Experiment gives unstrained IrO2 (P42/mnm) a volume of 10.68 Å³/atom (diffraction). With MACE-MPA-0 (machine-learned potential), we obtain for IrO2 (space group P42/mnm) (+2% uniaxial strain along [001]) a mean atomic volume of 11.2 Å³/atom. With PBE+rVV10L, we obtain for rhombohedral Zr$_{2}$CSi (space group R-3m) (under an applied pressure of 2 GPa) a computed VBM–CBM gap of 0.00 eV. With PET-OMAD-S+D3(BJ) (machine-learned potential), we obtain for WSeS (space group Cm) (-1% biaxial strain in the (001) plane) a mean atomic volume of 17.4 Å³/atom. With SevenNet-0 (machine-learned potential), we obtain for rhombohedral AgCu$_{3}$O$_{2}$ (space group R-3m) a compression modulus of 78 GPa. With r2SCAN meta-GGA, we obtain for orthorhombic Hf$_{2}$CoNi$_{3}$Si$_{4}$ (space group C222) a computed VBM–CBM gap of 0.00 eV. With r2SCAN meta-GGA, we obtain for AuTe2I (space group Pmma, no. 51) ((001) biaxial strain, ε = -2.4%) an E(ε) − E(0) of 7.287 meV per atom and an average of the two in-plane principal stresses (tension taken as positive) of -1.527 GPa. Experimentally, Mn2TiO4 (α, P4122) at ambient pressure has an ordered moment of 4.8 μB (for Mn, Mn II and Mn III sites, neutron diffraction). With DFT (PBEsol), we obtain for Mn2TiO4 (space group Fd-3m) (at 10 GPa) a largest on-site spin moment of 3.893 Bohr magnetons. Calculations on tetragonal RbInClBr (space group P4mm) with MACE-MPA-0 (machine-learned potential) (remark: without LO-TO splitting) yield an ω$_{max}$(Γ) of 112 cm-1. Calculations on trigonal SnNCl (space group P3m1) (-1% [1-100] uniaxial strain) with PET-OMAD-S+D3(BJ) (machine-learned potential) yield an E(ε) − E(0) of 0.579 meV per atom and a uniaxial stress σ (positive in tension) of -1.249 GPa. Experimentally, unstrained Ni3Fe (Pm-3m) has an ordered moment of 3 μB (for Fe, ordered alloy, approximate value, neutron scattering). With DFT (PBE), we obtain for orthorhombic Ni$_{3}$Fe (space group Pmmn) ((001) in-plane biaxial strain of +2%) a density of states within about 0.2 eV of the Fermi energy of 0.957 states/eV per atom, a spin polarization near the Fermi level of -65.65 %, a largest on-site spin moment of 2.841 Bohr magnetons, an E(ε) − E(0) of 8.813 meV per atom and an average of the two in-plane principal stresses (tension taken as positive) of 6.247 GPa. Calculations on monoclinic ordered SnS$_{1.25}$Se$_{0.75}$ (space group Cm) with TPSS (remark: doubtful: it includes the strain energy of another functional's geometry) yield a ΔE$_{f}$ of -0.43 eV per atom. Calculations on tetragonal ordered Sr$_{0.5}$Ba$_{0.5}$HfO$_{3}$ (space group P4/mmm) ((110) in-plane biaxial strain of +0.8%) with CHGNet 0.3.0 (machine-learned potential) yield a mean atomic volume of 14.7 Å³/atom. With PET-OMat-S (machine-learned potential), we obtain for cubic Gd$_{3}$CSb (space group Pm-3m) a compression modulus of 75 GPa. With r2SCAN meta-GGA, we obtain for monoclinic ordered Mg$_{0.2}$Zn$_{0.8}$O (space group Cm) ((100) in-plane biaxial strain of +1%) a mean atomic volume of 12.0 Å³/atom. With GFN1-xTB (tight binding), we obtain for hexagonal ordered Si$_{0.5}$Ge$_{0.5}$ (space group P6$_{3}$mc) (under +3% shear between [11-20] and [1-100]) an E(ε) − E(0) of 2.487 meV per atom and a shear stress σ$_{s}$ of 1.141 GPa. Calculations on hexagonal Mn$_{6}$GaSn (space group P-6m2) (alternating spin-up and spin-down (0001) planes) with DFT (PBEsol) (remark: doubtful) yield a net magnetization of 0.06 μB/atom.